Computed values

CsScS2 (space group #194), pressurized to 1.5 GPa / mTASK / calculated bandgap: 3.2 eV
AsP7S12 (space group P1) / HSE06+D3(BJ) / calculated bandgap: 3.1 eV
Zr3P2O3 (space group #63) / vdW-DF3-opt2 / calculated bandgap: 0.4 eV
Sr3Sc2Ag2O5Se2 (space group #139) / TASK / calculated bandgap: 2.4 eV; vs experiment: band gap 2.4 eV (polycrystal, 295 K, diffuse reflectance)
Sr2BiSb2 (space group #71), at the lattice parameters of Ba2BiSb2 / HSE06 / calculated bandgap: 0.0 eV
BaSn2I6 (space group #166) / TASK / calculated bandgap: 2.8 eV
La2AgIn3 (space group #156) / PBEsol+SOC / calculated bandgap: 0.0 eV
NiRh2 (space group I4/mmm) / HSE06 / calculated bandgap: 0.0 eV